Ag3ThI2Cl6 (C2/m) | r²SCAN+rVV10 | volume: 28 Å³ per atom
LiAlTeSe (Cc) | r²SCAN+rVV10 | volume: 26 Å³ per atom
Pt2FeAl (P4/mmm) | r²SCAN | volume: 14 Å³ per atom
C7H7BF3KO (Pca21) | r²SCAN+rVV10 | volume: 11 Å³ per atom
UNiGa5 (P4/mmm) | r²SCAN | volume: 17 Å³ per atom; vs lab value: volume 17.32 Å³/atom (diffraction)
RaCaMgBi2 (Cmc21) | r²SCAN+rVV10 | volume: 36 Å³ per atom
CaTiO3 (P21/c) | r²SCAN | volume: 13 Å³ per atom; vs lab value: CaTiO3 (Pnma): volume 11.18 Å³/atom (diffraction)
Sc3Au2In3 (P-62m) | r²SCAN | volume: 21 Å³ per atom